Simulation summary

At the PBEsol level, La2CoCuSb4 (P-4m2) (+1.5% biaxial strain in the (001) plane) (remark: doubtful) shows a net spin moment of 0.07 μ_B/atom.
At the LAK level, CuSn5O6 (Cm) (remark: doubtful: it includes the strain energy of another functional's geometry) shows a ΔE$_f$ of -1.32 eV/atom.
According to LDA, the lead zinc oxide PbZnO$_2$ (P4/nmm, No. 129) (biaxially strained by +3% in the (001) plane, cell otherwise fixed) (remark: doubtful: the gap is so narrow that the bands may be inverted) has a direction-averaged hole mass m$_h$ (harmonic mean) of 0.787 m0.
According to PBE+D3(BJ), Pt3SSe3Te2 (P3m1) has a lattice parameter a of 3.844 Å, a c-axis lattice parameter of 14.62 Å, a density ρ of 9.847 g/cm3, a nearest-neighbor distance averaged over all atoms of 2.558 Å, a minimum first-shell distance around Te of 2.623 Å and a distance from Te to its farthest first-shell neighbor of 2.633 Å.
According to PBE, hcp Ti has a V/N of 17.5 Å³ per atom. As measured, Ti (P63/mmc) has a volume of 17.66 Å³/atom (diffraction).
According to PET-OMat-S (machine-learned potential), intermetallic MgTiHg$_6$ (P$\bar{6}$m2, No. 187) has a V/N of 21.9 Å³ per atom.
According to PBE, NbSiCSn (Cm, No. 8) (cell parameters taken from GeSiCSn) has a computed band gap of 0.00 eV.
According to PBE, zinc-blende AlSb (uniaxial strain ∥ [110]: +0.8%) has a lowest zone-center optical phonon frequency (negative if imaginary) of 302.7 cm⁻¹.
At the MACE-MPA-0 (machine-learned potential) level, the calcium magnesium sulfide CaMgS$_2$ (R$\bar{3}$m, No. 166) (remark: without LO-TO splitting) shows a highest Γ-point phonon frequency of 298 cm⁻¹.
According to LDA, Ga$_3$In$_3$NAs$_5$ (Pm, No. 6) (uniaxial strain ∥ [001]: -0.8%) has a V/N of 22.4 Å³ per atom.
At the LDA level, PtTe2 (P-3m1) (+2% biaxial strain in the (10-10) plane, other dimensions held) shows a computed band gap of 0.00 eV. In experiments on PtTe2 (1T monolayer, P-3m1), the band gap is 0.51 eV (monolayer, film, scanning tunneling spectroscopy).
According to PBEsol, GeSiC$_2$ (P3m1, No. 156) has a lowest zone-center optical phonon frequency (negative if imaginary) of 201.8 cm⁻¹, a mean electronic dielectric constant ε$_∞$ of 7.578, a directionally averaged long-wavelength refractive index of 2.753 and a linear birefringence (e-ray index minus o-ray index) of 0.081.